SOGGA gives monoclinic Sn₂SiGe₃ (Cm) a formation energy of 0.0 eV per atom.
DFT-r2SCAN predicts that monoclinic AgMnO₂ (C2/m) (remark: not the ground state) has a largest spin moment on one atom of 3.474 μB.
mBJ gives NaBe4As3 (P4/mmm) a theoretical smallest direct gap of 1.535 eV.
PET-MAD-S 1.6 (machine-learned potential) predicts that trigonal NaCaLaF₆ (P3) has a volume of 13 Å³ per atom.
r2SCAN+rVV10 predicts that rhombohedral MgMnC₂O₆ (R3̄) (under biaxial strain of -1.5% in the (101̄0) plane) has a largest spin moment on one atom of 4.441 μB.
DFT-r2SCAN predicts that trigonal InMnGaF₆ (P312) has a hole mass (harmonic mean over directions) of 2.821 m_e and a largest spin moment on one atom of 4.437 μB.
r2SCAN+SOC predicts that tetragonal LaPdSiN (P4/nmm) has a volume of 17 Å³ per atom.
PBEsol0 predicts that tetragonal SrTiO3 (I4/mcm) (+1% uniaxial strain along [100]) has a theoretical smallest direct gap of 4.012 eV. When unstrained SrTiO3 (perovskite, I4/mcm) is measured, the band gap is 3.26 eV (single crystal, 3 K, optical absorption).